Simulation summary

When BiFeO3 (R3c) is measured, the bulk modulus is 100 GPa (powder, synchrotron XRD in a diamond anvil cell at room temperature). When rhombohedral BiFeO3 is calculated with AM05, Reuss's bound, as under hydrostatic pressure, the bulk elastic modulus is 100 GPa.
In the lab, AgGaSe2 (I-42d) shows a band gap of 1.8 eV. When chalcopyrite AgGaSe2 (geometry optimized with r2SCAN) is calculated with DD-r2SCANH with spin-orbit coupling, the theoretical energy band gap is 1.5 eV.
When Cr3Si-type Mo3Si is calculated with rev-vdW-DF2, the bulk elastic modulus is 256 GPa.
As measured, LaAg (Pm-3m) has a C11 of 60.3 GPa (270 K, elastic constant measurement) and a C12 of 43.2 GPa (270 K, elastic constant measurement). When CsCl-type LaAg [Pm-3m] is calculated with HSEsol, the orientation-averaged shear modulus G is 21.8 GPa, the E (polycrystalline average) is 58.1 GPa, the isotropic transverse contraction ratio is 0.330, the elastic stiffness c11 is 79.4 GPa, the elastic stiffness c12 is 45.7 GPa and the elastic stiffness c13 is 45.7 GPa.